GFN1-xTB (tight binding) run on ordered Sn₀.₅Ge₀.₅ [C2/m], +3% biaxial strain in the (010) plane (remark: doubtful: it relaxed to a cell whose proportions differ from the given one's by over 8%) finished: cell volume per atom = 21 Å³ per atom
PBE run on AlGa₆Sb₇ [R3m] finished: cell volume per atom = 30 Å³ per atom
PBE+D3 run on NaAsS2 [R-3m], at 4.5 GPa finished: cell volume per atom = 19 Å³ per atom; vs measured: NaAsS2 (P21/c) at ambient pressure: volume = 23.00 Å³/atom (diffraction)
MACE-MPA-0 (machine-learned potential) run on Ni2InSb [P21] (remark: doubtful: it relaxed to a cell whose proportions differ from the given one's by over 8%) finished: cell volume per atom = 17 Å³ per atom